* PbCO3 (Pmmn): hybrid DFT (HSE06) density 6.807 g/cm³, mean distance to the nearest neighbour 1.531 Å, lattice constant a 5.317 Å, lattice constant b 5.262 Å, lattice constant c 4.660 Å, mean distance from the Pb site to its 16 nearest neighbours 2.952 Å; vs measured: PbCO3 (cerussite, Pnma): density 6.6 g/cm³ (specific gravity)
* lithium ytterbium oxide (LiYbO2) (R-3m): DFT (PBEsol) density 7.759 g/cm³, mean distance to the nearest neighbour 2.229 Å, lattice constant a 3.255 Å, lattice constant c 14.83 Å, mean distance from the O site to its 6 nearest neighbours 2.250 Å
* Sc2NiCu2 (I4/mmm): DFT (r2SCAN) density 6.043 g/cm³, mean distance to the nearest neighbour 2.662 Å, lattice constant a 3.227 Å, lattice constant c 14.55 Å, mean distance from the Ni site to its 14 nearest neighbours 2.921 Å
* RuGe (P6/mmm): DFT (r2SCAN) density 8.714 g/cm³, mean distance to the nearest neighbour 2.546 Å, lattice constant a 5.382 Å, lattice constant c 3.959 Å, mean distance from the Ru site to its 10 nearest neighbours 2.621 Å
* CdScAu (P-62m): DFT (r2SCAN) density 9.812 g/cm³, mean distance to the nearest neighbour 2.840 Å, lattice constant a 7.770 Å, lattice constant c 3.441 Å, mean distance from the Cd site to its 12 nearest neighbours 3.092 Å
* molybdenum iron boride (Mo2FeB2) (P4/mbm): DFT (PBEsol) density 8.756 g/cm³, mean distance to the nearest neighbour 2.114 Å, lattice constant a 5.707 Å, lattice constant c 3.137 Å, mean distance from the Mo site to its 6 nearest neighbours 2.311 Å; vs measured: density 8.441 g/cm³, a = 5.782, c = 3.148 Å (powder)
* AuH4WNTe4 (I-4): HSE06+D3 density 6.473 g/cm³, mean distance to the nearest neighbour 1.871 Å, lattice constant a 8.858 Å, lattice constant c 5.945 Å, mean distance from the Au site to its 6 nearest neighbours 2.807 Å
* Y2NiGa (P4/mmm): DFT (r2SCAN) density 6.047 g/cm³, mean distance to the nearest neighbour 2.977 Å, lattice constant a 3.445 Å, lattice constant c 7.085 Å, mean distance from the Y site to its 14 nearest neighbours 3.212 Å
* CsGeO6Br (P312): DFT (r2SCAN) density 4.442 g/cm³, mean distance to the nearest neighbour 1.953 Å, lattice constant a 4.898 Å, lattice constant c 6.862 Å
* Zr (Fm-3m): DFT (PBEsol) density 6.798 g/cm³, lattice constant a 4.467 Å; vs measured: Zr (hcp, P63/mmc): density 6.51 g/cm³ (293 K)
* neon (Ne) (Fm-3m): HSE06+D3 (remark: doubtful: two programs disagree under rVV10) density 1.858 g/cm³, mean distance to the nearest neighbour 2.944 Å, lattice constant a 4.163 Å, mean distance from the Ne site to its 12 nearest neighbours 2.944 Å; vs measured: Ne (fcc, Fm-3m): density 1.444 g/cm³
* C32H34N2O2Se2 (P-1): r2SCAN+D3(BJ) density 1.625 g/cm³, mean distance to the nearest neighbour 1.169 Å, lattice constant a 5.023 Å, lattice constant b 8.206 Å, mean distance from the Se site to its 2 nearest neighbours 1.880 Å